{"compound": "LiTaS3", "space_group": "Pnma", "system": "+1% biaxial strain in the (010) plane", "method": "r²SCAN", "lattice parameter a [Å]": 6.136, "length of lattice vector b [Å]": 10.79, "c-axis length [Å]": 5.794, "D_calc [g cm⁻³]": 4.919, "mean NN distance [Å]": 2.345, "smallest first-neighbour distance of lithium [Å]": 2.435}
{"compound": "LiBiO2 (lithium bismuth oxide)", "space_group": "No. 11", "method": "r²SCAN+D3(BJ)", "volume per atom [Å^3/atom]": 14, "experimental value": "LiBiO2 (Ibam): volume 14.51 Å³/atom (diffraction)"}
{"compound": "ZnLuAlSe4 (zinc lutetium aluminum selenide)", "space_group": "No. 82", "system": "under an applied pressure of 2 GPa", "method": "HSE06+BSE", "median of the optical transition energies [eV]": 4.994}
{"compound": "intermetallic Ni3AuSn3", "space_group": "No. 8", "method": "GGA-PBEsol", "D_calc [g cm⁻³]": 10.29, "mean NN distance [Å]": 2.548, "lattice parameter a [Å]": 12.10, "length of lattice vector b [Å]": 4.055, "c-axis length [Å]": 5.044, "β (conventional cell) [°]": 108.2}
{"compound": "C8H12O4", "space_group": "P-1", "method": "r²SCAN+D3(BJ)", "volume per atom [Å^3/atom]": 8, "experimental value": "volume 8.83 Å³/atom (296 K, diffraction)"}
{"compound": "delafossite PdCoO2", "space_group": "R-3m", "system": "+1% uniaxial strain along [0001]", "method": "r²SCAN", "volume per atom [Å^3/atom]": 10}
{"compound": "InZnVF6 (indium zinc vanadium fluoride)", "space_group": "No. 149", "system": "FM", "method": "r²SCAN", "volume per atom [Å^3/atom]": 16}
{"compound": "CsAuMnTe2", "space_group": "Cmme", "system": "spins parallel", "method": "r²SCAN", "volume per atom [Å^3/atom]": 36}
{"compound": "SbB3N4", "space_group": "No. 38", "method": "r²SCAN", "D_calc [g cm⁻³]": 3.517, "mean NN distance [Å]": 1.492, "lattice parameter a [Å]": 2.616, "length of lattice vector b [Å]": 7.057, "c-axis length [Å]": 10.75, "average distance from the Sb site to its 4 nearest neighbors [Å]": 2.345}
{"compound": "C2H6Zn", "space_group": "P21/c", "system": "at 1 GPa", "method": "HSE06+D3", "remark": "doubtful", "reciprocal of the direction-averaged inverse hole effective mass [m_e]": 1.559}
{"compound": "intermetallic Mo3Pd", "space_group": "No. 223", "method": "TM", "average DOS within approximately ±0.2 eV of the Fermi level [states/eV per atom]": 0.984}
{"compound": "intermetallic HfZrNi2Au", "space_group": "No. 65", "system": "ε_biax = -1% in the (001) plane", "method": "r²SCAN", "lattice parameter a [Å]": 9.741, "length of lattice vector b [Å]": 9.760, "c-axis length [Å]": 3.334, "D_calc [g cm⁻³]": 12.24, "mean NN distance [Å]": 2.549, "smallest first-neighbour distance of hafnium [Å]": 2.580}